1. beta-silver mercury iodide, wavelength: 1550: at 1550 nm, r2SCAN carried to HSE06's gap by Miller's rule highest phase-matchable effective SHG coefficient at 1550 nm 0.00 pm/V, phase-matched second-harmonic figure of merit d_eff²/n³ at a fundamental wavelength of 1550 nm 0.00 pm²/V², orientationally averaged second-order non-linear coefficient d for a 1550 nm pump 20.00 pm/V, maximum SHG coefficient d for parallel pump and harmonic polarizations at 1550 nm 27.32 pm/V
2. paraelectric lithium niobate: DFT-HSE06 cell volume per atom 10.5 Å3/atom; vs experiment: volume 10.29 Å³/atom (diffraction)
3. GaPN₂ (space group No. 7), temperature: 300, bands: hse06, carriers: holes, doping: 19: strained cells' stresses (r2SCAN) AMSET input longitudinal modulus 253 GPa
4. barium rhodium germanide (Ba₃Rh₄Ge₄) (space group No. 217): DFT-PBEsol formation energy -0.67 eV atom⁻¹
5. beryllium arsenide (BeAs₉) (space group No. 156): DFT-r2SCAN total magnetic moment per atom 0.00 μB/atom
6. platinum zinc germanide (Pt₄Zn₃Ge₅) (space group No. 215): DFT-PBEsol phonon-limited electrical resistivity at room temperature in the lowest-resistivity direction 28.87 μΩ-cm, ratio of the largest to the smallest principal resistivity 1.00, Ziman resistivity ρe-ph at T = 77 K 6.04 μΩ-cm, temperature coefficient of resistivity (TCR) due to electron-phonon scattering at room temperature 0.345 % per K, Drude scattering time τ at room temperature 5.8 fs, plasma frequency (PBEsol) 5.43 eV
7. SnI2 (space group P-3m1): r2SCAN+rVV10 cell volume per atom 40.6 Å3/atom
8. cesium neodymium niobium oxide (CsNdNb₂O₇) (space group No. 123): DFT-r2SCAN cell volume per atom 15.6 Å3/atom; vs experiment: CsNdNb2O7 (Pmc21): volume 15.13 Å³/atom (diffraction)